Computed values

Bi5Sb3Se12 (Pm), +3.6% shear strain between [100] and [010]
functional: PBE+D3(BJ)
strain energy Es: 2.993 meV per atom
σ_shear: 0.979 GPa

ordered Sn0.5Ge0.5Te (Pm)
functional: HSE03
remark: doubtful: it includes the strain energy of another functional's geometry
E − E(P2/m ordering): -18.21 meV per atom

CaMg2Sb2 (P-3m1), +2.4% isotropic strain within the (10-10) plane
functional: GGA-PBEsol
strain energy Es: 7.762 meV per atom
half-trace of the in-plane stress tensor (compression negative): 1.804 GPa

O4PbSr2 (Pbam)
functional: GGA-PBEsol
unit-cell edge length a: 6.151 Å
unit-cell edge length b: 10.09 Å
cell parameter along the c axis: 3.508 Å
ρ_calc: 6.812 g cm⁻³
mean nearest-neighbor separation: 2.285 Å
expt.: a = 6.159, b = 10.078, c = 3.502 Å (orthorhombic Pbam, single crystal, single-crystal X-ray diffraction, on the paper's own axes)

GeMgN2 (R3m), -1% isotropic strain within the (0001) plane
functional: PET-OMAD-S (machine-learned potential)
remark: without LO-TO splitting
highest-frequency Γ mode without LO–TO splitting: 820 cm⁻¹

CNNb2 (Imma)
functional: GGA-PBE
formation enthalpy: -0.82 eV atom⁻¹

fcc Ta
functional: PBEsol+SOC
near-Fermi-level density of states (DOS, window half-width ≈ 0.2 eV): 1.289 states/eV per atom
mean carrier speed at the Fermi energy: 5.367 10⁵ m/s

BrClCoH4O2 (Cm), FM
functional: AM05
maximum atom-resolved spin moment: 2.417 μ_B

Au5Sb (R32)
functional: GGA-PBEsol
formation enthalpy: 0.03 eV atom⁻¹

CoMo2 (Fm-3m)
functional: AM05
computed band gap: 0.00 eV

ordered Mg0.5Cd0.25Zn0.25Te (P3m1)
functional: PET-OMAD-S+D3(BJ) (machine-learned potential)
remark: without LO-TO splitting
highest-frequency Γ mode without LO–TO splitting: 286 cm⁻¹

Sn2Ge2SeTe3, sheet
functional: HSE03
remark: doubtful: the step to a band edge, which was taken from another method's bands, may not hold here
ionization potential (IP): 4.04 eV

Cd2HgSeTe2 (Imm2)
functional: PET-MAD-S 1.6+D3(BJ) (machine-learned potential)
atomic volume: 32.6 Å³/atom

SnSiO4 (Cmmm), +1.5% biaxial strain in the (010) plane
functional: GGA-PBEsol
electron band mass: 0.24 mₑ

AlGaInSb3 (P3m1)
functional: r²SCAN
atomic volume: 30.9 Å³/atom

ordered Sn0.5Ge0.5 (P63mc)
functional: SevenNet-0 (machine-learned potential)
elastic stiffness constant C44: 11.43 GPa
Poisson's ratio (Hill): 0.367
calculated Vickers hardness (empirical relation): 1.809 GPa
polycrystalline P-wave velocity: 3.285 km s⁻¹
vt (polycrystal): 1.505 km s⁻¹
Debye temperature (elastic): 162.4 K

rutile-type F2V, -0.5% isotropic strain within the (001) plane
functional: GGA-PBE
net spin moment: 1.00 μ_B/atom

HfN (P63mc)
functional: GGA-PBE
atomic volume: 14.7 Å³/atom
expt.: HfN (Fm-3m): volume 11.53 Å³/atom (diffraction)

Lu2PdNiGe2 (Pmmn)
functional: GGA-PBE
formation enthalpy: -0.88 eV atom⁻¹

LaCrTeO6 (P-31c), +0.75% uniaxial strain along [11-20]
functional: GGA-PBEsol
atomic volume: 13.3 Å³/atom

ordered CaSn0.5Ge0.5F4 (P4mm), at the lattice parameters of Sr2SnGeF8
functional: r2SCAN+rVV10
remark: doubtful
hole effective mass (harmonic mean over directions): 3.907 mₑ

NiO6Sc2Sn (P-6m2)
functional: CHGNet 0.3.0 (machine-learned potential)
remark: without LO-TO splitting
highest-frequency Γ mode without LO–TO splitting: 658 cm⁻¹

CN3Ti8 (C222), (001)-plane biaxial strain: +3.6%, cell clamped out of plane
functional: r²SCAN
mean nearest-neighbor separation: 2.099 Å
shortest C–neighbor distance in the first coordination shell: 2.112 Å
longest center-to-vertex distance in the C coordination polyhedron: 2.132 Å

Cs2Au2I3Cl3 (Fmm2), +2.4% uniaxial strain along [001]
functional: GGA-PBE
atomic volume: 39.8 Å³/atom